First-principles data

compound & space group & case & theory & remark & V/N [Å3/atom] & observed \\
\hline
W3MoSe8 & P-6m2 & +2% uniaxial strain along [11-20] & GFN1-xTB (tight binding) & - & 19.3 & - \\
PtSrSb & P-6m2 & +1.5% equibiaxial strain in (0001) & r²SCAN & - & 27.3 & - \\
Pb4SSe2Te & Pmm2 & at 4.5 GPa & PET-OMat-S (machine-learned potential) & - & 28.2 & - \\
Pb2CGe & P3m1 & - & GGA-PBEsol & - & 24.4 & - \\
PtRuNb2 & P4/mmm & - & MACE-MPA-0 (machine-learned potential) & - & 16.5 & - \\
MgZnSSe & P3m1 & +1.2% biaxial strain in the (0001) plane & GGA-PBEsol & - & 22.8 & - \\
BiAlO2Te & I4mm & - & MACE-MPA-0 (machine-learned potential) & - & 18.7 & - \\
GeSn3 & P2/m & - & GFN1-xTB (tight binding) & - & 31.1 & - \\
W4S7Te & P3m1 & +3% uniaxial strain parallel to [11-20] & PET-OMAD-S+D3(BJ) (machine-learned potential) & - & 17.6 & - \\
MoHfN2 & P-6m2 & - & WC & - & 12.5 & - \\
PbGeP2 & P3m1 & -1.2% equibiaxial strain in (0001) & r²SCAN+D3(BJ) & - & 26.6 & - \\
CrNbCN & P3m1 & +1% equibiaxial strain in (11-20) & SevenNet-l3i5 (machine-learned potential) & - & 10.2 & - \\
FeSe & P4/nmm & -1% equibiaxial strain in (001) & rev-vdW-DF2 & doubtful & 18.0 & unstrained FeSe (P4/nmm): volume 19.68 Å³/atom (293 K, diffraction) \\
Pt2CoFe & R3m & - & MACE-MPA-0 (machine-learned potential) & - & 13.9 & - \\
TiCo6SiGe5 & P6mm & -0.75% uniaxial strain parallel to [0001] & SevenNet-l3i5 (machine-learned potential) & - & 12.8 & - \\
Ti3ZrO8 & P2/m & - & PET-OMAD-S (machine-learned potential) & - & 10.9 & - \\